Simulation summary

BiGd4O4Sb (space group No. 123) (periodic 1/1 multilayer) was studied in HSE06, where its density of electronic states g(E) within roughly 0.4 eV on either side of the Fermi level equals 0.118 states/eV per atom, its spin polarization near E_F equals -0.94 % and its maximum atom-resolved spin moment equals 6.934 μB. Within PBEsol, ordered Ta0.5Nb0.5N (space group No. 51) (periodic 1/1 multilayer) is found to have a bulk modulus K of 353 GPa. When PdTe (P63/mmc) is measured, the formation enthalpy is -37.7 kJ/mol (kotulskite, 298.15 K). NiAs-type palladium monotelluride was studied in rev-vdW-DF2 (remark: doubtful: it includes the strain energy of another functional's geometry), where its enthalpy of formation equals -0.26 eV atom⁻¹. In experiments on Nb2Se3 (P21/m), the volume is 20.02 Å³/atom (diffraction). Nb2Se3 (space group No. 11) was studied in r2SCAN, where its volume equals 20.6 Å^3/atom. K6OSSe (space group No. 164) (periodic 2/2 multilayer) was studied in PBEsol, where its strong-absorption onset (α = 10 μm⁻¹) equals 3.025 eV, its reflectivity R(λ = 589 nm) equals 14.21 %, its RI at 589 nm equals 2.200, its Im(ñ) at 589 nm equals 0.134, its RI at 193 nm equals 1.226 and its Im(ñ) at 193 nm equals 1.270. HfFeIr2Co2Ga2 (space group P-4m2) was studied in PBEsol+DMFT, where its calculated energy gap equals 0.00 eV. Within HSE06, Cu3Au-type MnNi3 (remark: doubtful: it includes the strain energy of another functional's geometry) is found to have an enthalpy of formation of -0.21 eV atom⁻¹. Within r2SCAN, BaGaNiPd (space group No. 11) (periodic 2/2 multilayer) is found to have a density of electronic states g(E) within roughly 0.4 eV on either side of the Fermi level of 0.530 states/eV per atom. Within r²SCAN+D3(BJ), O2PbSn (space group No. 11) (periodic 2/2 multilayer) is found to have an avg. distance from Sn to its 4 NNs of 2.196 Å and an avg. distance from Pb to its 4 NNs of 2.349 Å. Within r²SCAN+D3(BJ), HfMoO8Ta2 (space group No. 10) (periodic 1/1 multilayer) is found to have a density of 8.313 g/cm³, a ⟨d_NN⟩ of 2.027 Å, a cell length a of 4.732 Å, a cell parameter along the b axis of 3.104 Å, a c-axis length of 10.40 Å and an angle β between the conventional lattice vectors a and c of 90.77 degrees. ordered TaMo1.5W1.5 (space group No. 59) (periodic 2/2 multilayer) was studied in PBEsol, where its density of electronic states g(E) within roughly 0.4 eV on either side of the Fermi level equals 0.447 states/eV per atom. CsGdSSe (space group No. 10) (periodic 1/1 multilayer) was studied in PBEsol, where its bulk modulus K equals 40 GPa. Within PET-OMat-S (machine-learned potential), CaCsMgRbSb2 (space group No. 25) (periodic 1/1 multilayer) is found to have an enthalpy of formation of -0.69 eV atom⁻¹. Within PET-OMAD-S (machine-learned potential), GaHfSn2 (space group No. 139) is found to have a polycrystalline shear modulus in the Voigt-Reuss-Hill approximation of 22.95 GPa, an E_Hill of 63.69 GPa, a c11 of 119.2 GPa, a c12 of 104.6 GPa, a c13 of 66.18 GPa and a c33 of 137.8 GPa. SeSnTeZn (space group No. 156) was studied in HSE06 (remark: doubtful: it includes the strain energy of another functional's geometry), where its enthalpy of formation equals -0.35 eV atom⁻¹. CCoIr2Mg (space group No. 123) was studied in HSE03 (remark: doubtful), where its magnetic moment equals 0.37 μB per atom. AgCu (space group No. 166) was studied in PBEsol, where its density of electronic states g(E) within roughly 0.4 eV on either side of the Fermi level equals 0.285 states/eV per atom. Within AM05, GePt2Sr (space group No. 166) (remark: doubtful: it includes the strain energy of another functional's geometry) is found to have an enthalpy of formation of -0.65 eV atom⁻¹. Experiment gives ZnTe (F-43m) a volume of 28.08 Å³/atom (diffraction). Within LDA, rock-salt zinc telluride (space group No. 225) is found to have a volume of 21.8 Å^3/atom. Within PBEsol, GaVO4 (gallium orthovanadate) (space group No. 82) (remark: doubtful) is found to have a harmonic mean of the directional hole effective masses of 4.447 m₀. Within LDA, Ge2HfO6Zr (space group No. 6) (periodic 1/1 multilayer) (remark: doubtful: it includes the strain energy of another functional's geometry) is found to have an enthalpy of formation of -2.76 eV atom⁻¹. CuNiP4U2 (space group No. 115) (periodic 1/1 multilayer) was studied in r2SCAN (remark: doubtful), where its enthalpy of formation equals -0.86 eV atom⁻¹. ordered IrSn0.5Ge0.5 (space group No. 187) (periodic 1/1 multilayer) was studied in SOGGA, where its volume equals 17.5 Å^3/atom. Within HSE06, BaNi2Si4SrZn2 (space group No. 21) is found to have a volume of 18.2 Å^3/atom. NTi2Zn (space group No. 63) was studied in PBEsol, where its enthalpy of formation equals -1.20 eV atom⁻¹. KFeO3 (space group Pm-3m) was studied in OFR2, where its density of electronic states g(E) within roughly 0.4 eV on either side of the Fermi level equals 0.398 states/eV per atom, its spin polarization near E_F equals -52.47 % and its maximum atom-resolved spin moment equals 2.584 μB. Within r2SCAN, CoFe2NiPt2 (space group No. 99) is found to have a volume of 12.9 Å^3/atom. Within AM05, Y2Si3Ge3 (space group Amm2) (1 + 1 superlattice) (remark: doubtful: it includes the strain energy of another functional's geometry) is found to have an enthalpy of formation of -0.47 eV atom⁻¹. P5Sb (space group No. 8) was studied in PBEsol, where its avg. distance from P to its 2 NNs equals 2.310 Å. Within SOGGA, Al3CoCuNi (space group No. 47) (periodic 1/1 multilayer) is found to have a magnetic moment of 0.05 μB per atom. ordered Mo0.5W0.5Pt2 (space group No. 59) (periodic 2/2 multilayer) was studied in EAM (force field), where its volume equals 15.7 Å^3/atom. Measurements on Ca3GeO (Pm-3m) find a = 4.728 Å (diffraction). cubic antiperovskite Ca3GeO (space group No. 221) was studied in HSE06, where its density equals 3.292 g/cm³, its ⟨d_NN⟩ equals 2.557 Å, its cell length a equals 4.723 Å and its avg. distance from Ge to its 12 NNs equals 3.340 Å.